| Compound | Space group | System | Method | Remark | Theoretical direct band gap [eV] | expt. |
|---|---|---|---|---|---|---|
| Ga3NAs2 | I-4m2 | ε_biax = +0.5% in the (001) plane | r2SCAN0 | - | 1.127 | - |
| LiNb3O8 | Cm | at 2 GPa | HSE | - | 3.933 | LiNb3O8 (P21/c) at ambient pressure: band gap = 3.71 eV (powder, diffuse reflectance) |
| TiGe2O6 | P-31m | using the ZrGe2O6 cell parameters | r2SCANh | - | 3.345 | - |
| InGaP2 | P3m1 | at 0.5 GPa | HSE | - | 1.492 | InGaP2 (alloy, F-43m) at ambient pressure: band gap = 1.9 eV (295 K) |
| In3NbO4 | Imm2 | - | HSE | - | 2.582 | - |
| ordered TlAuSe1.5S0.5 | Amm2 | +2.4% uniaxial deformation along [010] | HSE | doubtful | 1.245 | - |
| B-type scandium oxide | - | +1.5% [001] uniaxial strain, lateral dimensions fixed | HSE | - | 5.474 | unstrained Sc2O3 (Ia-3): band gap = 6.0 eV (approximate) |
| ordered CdS0.2Se0.6Te0.2 | R3m | -1.2% uniaxial deformation along [11-20] | r²SCAN | - | 0.337 | - |